Simulation summary

Calculations on manganese on the titanium site (Mn$_\text{Ti}$) (site 1 of 2) in Ti$_3$NbSi$_8$ (Cm, monoclinic) (1 out of 6) with SevenNet-l3i5 (machine-learned potential) yield a substitution energy of 1.33 eV.
Calculations on the (11$\bar{2}$0) face of TaMoN$_2$ (P3m1, trigonal) (7.7 Å slab) with r2SCAN meta-GGA yield a near-Fermi-level density of states (DOS, window half-width ≈ 0.2 eV) of 0.393 states/eV per atom.
With PBEsol+U, we obtain for the (010) face of NaCoF$_4$ (Cmmm, orthorhombic) (14.2 Å slab) a CBM depth below vacuum of 6.45 eV.
Calculations on CdZnSSe (P3m1, trigonal) with DFT-LDA yield a unit-cell parameter a of 3.987 angstrom and a lattice parameter c of 13.26 angstrom.
Calculations on alpha-tin (Fd$\bar{3}$m, cubic) with PBEsol+D3 (remark: doubtful) yield a near-Fermi-level density of states (DOS, window half-width ≈ 0.2 eV) of 0.061 states/eV per atom.
Calculations on HfZrSi$_2$O$_8$ (I$\bar{4}$, tetragonal) with r2SCAN meta-GGA (remark: doubtful: it includes the strain energy of another functional's geometry) yield an E$_f$ of -3.43 eV atom⁻¹.
With MACE-MPA-0 (machine-learned potential), we obtain for a neutral iron monovacancy (V$_\text{Fe}$) in ferric sulfide (R$\bar{3}$c, rhombohedral) (iron-rich, 30 atoms/cell) an E$_{form}$ of 1.58 eV.
With DFT (PBE), we obtain for a two-dimensional crystal of phosphorus (biaxially strained in-plane by +0.8%) a unit-cell parameter a of 3.326 angstrom, a cell length b of 4.660 angstrom and a thickness between the outermost atoms of 2.106 angstrom.
Calculations on the (110) surface of TiNb2CN2 (I4mm) (8.8 Å film) with MACE-MPA-0 (machine-learned potential) yield a specific surface energy of 1.39 J/m^2.
Calculations on inverse spinel magnesium orthotitanate (Imma, orthorhombic) with DFT (PBE) yield a calculated maximum bandgap in the neighbourhood of the Fermi energy of 2.631 eV and a calculated electronic gap between occupied and empty levels of 2.631 eV.
With PBE+D3(BJ), we obtain for a two-dimensional crystal of Ta$_2$SnSe$_6$ (C2/m, monoclinic) (1L) a cleaving energy of 0.51 J/m^2.
With HSEsol, we obtain for the (010) face of In$_2$GaAsP$_2$ (Cc, monoclinic) (12.3 Å slab) an ionization potential of 5.59 eV.
With WC, we obtain for the (11-20) surface of Al2Ni (P-3m1) (9.7 Å film) a vacuum work function of 4.37 eV.
Calculations on selenium on the arsenic site (Se$_\text{As}$) (next to 3 Ga and 1 In) in In$_3$GaP$_2$As$_2$ (R3m, rhombohedral) (1 out of 8) with r2SCAN meta-GGA yield a substitution energy of 0.30 eV.
Experimentally, CuCl (F-43m) has a volume of 19.90 Å³/atom (diffraction). With PET-MAD-S 1.6 (machine-learned potential), we obtain for zinc-blende cuprous chloride a V/N of 19.1 Å³ per atom.
Calculations on NbTa (Cmmm, orthorhombic) with DFT (PBEsol) yield a near-Fermi-level density of states (DOS, window half-width ≈ 0.2 eV) of 1.382 states/eV per atom and a Fermi velocity averaged over the Fermi surface of 5.438 10⁵ m/s.